Computed values

Hf2ZnN (space group Cmcm) by r²SCAN, from the Fermi surface -> direction-averaged plasma frequency 3.48 eV
RbNb4HO5 (space group P4/mmm) by r²SCAN, from the Fermi surface -> direction-averaged plasma frequency 2.64 eV
rock-salt hafnium(III) nitride by r²SCAN, from the Fermi surface -> direction-averaged plasma frequency 9.34 eV [observed: HfN (Fm-3m): plasma energy 8.09 eV (film, 295 K, Drude-Lorentz fit to published optical spectra)]
Ir2TiAl (space group I4/mmm) by r²SCAN, from the Fermi surface -> direction-averaged plasma frequency 4.87 eV
Cu2PSe3 (space group Imm2) by r²SCAN, from the Fermi surface -> direction-averaged plasma frequency 2.88 eV
ScMgIn (space group P-62m) by r²SCAN+rVV10, from the Fermi surface -> direction-averaged plasma frequency 1.80 eV
Ba5SnI5 (space group C2/m) by r²SCAN, from the Fermi surface -> direction-averaged plasma frequency 1.84 eV
Sc5SbSe4 (space group Immm) by r²SCAN+rVV10, from the Fermi surface -> direction-averaged plasma frequency 4.59 eV
Sc2SeS (space group P4/mmm) by r²SCAN, from the Fermi surface -> direction-averaged plasma frequency 6.13 eV
KTa3S6 (space group P-62m) by r²SCAN, from the Fermi surface -> direction-averaged plasma frequency 2.49 eV
ZnAl4 (space group R-3m) by r²SCAN, from the Fermi surface -> direction-averaged plasma frequency 10.61 eV
HfNb2P (space group I-4) by r²SCAN, from the Fermi surface -> direction-averaged plasma frequency 1.87 eV